DFT results

Compound, Symmetry, Case, experimental value, Theory, Remark, Result
β-lutetium disilicate, -, +1.5% isotropic strain within the (100) plane, -, PET-MAD-S 1.6 (machine-learned potential), -, strain energy Es 3.686 meV per atom; mean biaxial stress (tension positive) 3.104 GPa
AlClBrI, "P2_1/m, No. 11", -, -, r2SCAN+D3(BJ), -, computed Eg^dir 4.091 eV
CeMg2Si2-type BaPd2As2, -, -, -, rev-vdW-DF2, -, V/N 22.4 Å^3/atom
CsLiTiF6, P312, -, -, SevenNet-0 (machine-learned potential), -, lowest zone-center optical phonon frequency (negative if imaginary) 50.45 cm-1
LaYCdZn, P4mm, -, -, N12, -, K0 53 GPa
Zr2InC, R3m, -, -, HSE, -, electronic DOS in a window of about ±0.2 eV centered on the Fermi energy 0.210 states/eV per atom; mean Fermi velocity ⟨vF⟩ 6.767 10⁵ m/s
Ti2NAs, "R3m, No. 160", -, -, r2SCAN+SOC, -, electronic DOS in a window of about ±0.2 eV centered on the Fermi energy 0.185 states/eV per atom; mean Fermi velocity ⟨vF⟩ 3.886 10⁵ m/s
germanium(IV) sulfide, "Fdd2, No. 43", [010] axis strained uniaxially by -1.6%, unstrained GeS2 (Fdd2): volume 24.82 Å³/atom (diffraction), PET-OMAD-S (machine-learned potential), -, V/N 27.0 Å^3/atom
Y3ScIr4, "P4/mmm, No. 123", -, -, PET-OMat-S (machine-learned potential), -, single-crystal elastic constant C44 58.11 GPa; νH 0.338; isotropic aggregate VP 4.168 km s⁻¹; transverse acoustic velocity vT in polycrystalline form 2.061 km s⁻¹; Debye temperature from elastic wave velocities 256.7 K
Pb7Sn3, "C2/m, No. 12", -, -, GGA-PBEsol, -, shortest Pb nearest-neighbour distance 3.361 angstrom; largest Pb–ligand distance in the first coordination shell 3.497 angstrom
NiAgO2, P2/m, -, -, PET-OMAD-S (machine-learned potential), -, frequency of the highest optical mode at Γ in the computed cell 638.6 cm-1
CaGeF6, Fm-3m, -, -, LDA, doubtful: it includes the strain energy of another functional's geometry, E_form -3.24 eV/atom
TiCrNiAl, "F-43m, No. 216", "+2.4% uniaxial deformation along [001], cell otherwise fixed", -, PBEsol+DMFT, -, highest long-lived on-site d-electron moment in the paramagnetic (PM) phase 2.481 μB; largest unscreened (instantaneous) d-shell local moment 2.980 μB
VZn3, "Fmmm, No. 69", -, -, GGA-PBEsol, -, net spin moment 0.55 μB per atom
PbZn3Se2Te2, "Cm, No. 8", -, -, GGA-PBEsol, -, E_form -0.39 eV/atom
Ba2MnZn2P2O2, "I4/mmm, No. 139", -, -, PET-OMat-S (machine-learned potential), -, single-crystal elastic constant C44 38.83 GPa; νH 0.234; isotropic aggregate VP 4.543 km s⁻¹; transverse acoustic velocity vT in polycrystalline form 2.677 km s⁻¹; Debye temperature from elastic wave velocities 329.5 K